DFT results

Cs<sub>2</sub>HgSe<sub>2</sub> (Pbam, No. 55) (geometry from r2SCAN plus rVV10 nonlocal correlation) was studied in G0W0@r²SCAN, where its calculated band gap equals 3.7 eV. When it is measured, the optical gap is 3.0 eV (at an unstated temperature, by diffuse reflectance, on a powder).
Within rev-vdW-DF2, O<sub>6</sub>Os<sub>2</sub>Rb (Fd-3m, No. 227) is found to have a calculated band gap of 0.0 eV. Measurements on O6Os2Rb (Fd-3m) find a band gap of 0 eV (a metal, no gap).
Within PBEsol with its own U and V, marcasite-type ruthenium diphosphide (based on the r2SCAN crystal structure) is found to have a calculated band gap of 0.3 eV. Experimentally, it has an optical gap of 0.8 eV (300 K, direct).
Within DD-r²SCANH with spin-orbit coupling, Cs2Ag2TiS4 (P42/mcm) (on the r2SCAN+rVV10 structure) is found to have a calculated band gap of 3.0 eV. In the lab, Cs2Ag2TiS4 (P42/mcm) shows a band gap of 2.44 eV (optical absorption).
SSeZr (P3m1, No. 156) was studied in PBEsol, where its calculated band gap equals 0.4 eV. Experimentally, SSeZr (alloy, P-3m1) has a band gap of 1.32 eV (optical absorption).
rutile-type magnesium hydride was studied in BLYP, where its calculated band gap equals 4.1 eV.
Within G0W0@r²SCAN, lead sesquioxide (P2<sub>1</sub>/c, No. 14) (based on the r2SCAN crystal structure) is found to have a calculated band gap of 2.2 eV.
Within r²SCAN, corrected for spin-orbit coupling, AgBiP<sub>2</sub>Se<sub>6</sub> (R-3, No. 148) is found to have a calculated band gap of 1.4 eV. In experiments on it, the band gap is 1.4 eV (powder, 295 K, diffuse reflectance).